First-principles data

[PET-OMat-S (machine-learned potential)] Mo3N2 in R-3c, #167: cell volume per atom = 11.4 Å^3/atom
[r2SCAN] GeSi3 in P-4m2, at 1 GPa (remark: without LO-TO splitting): top zone-centre optical mode = 501 cm-1; vs observed: Si0.75Ge0.25 (diamond-type random alloy, Fd-3m): highest zone-centre phonon 502 cm⁻¹ (film, 300 K, Raman scattering)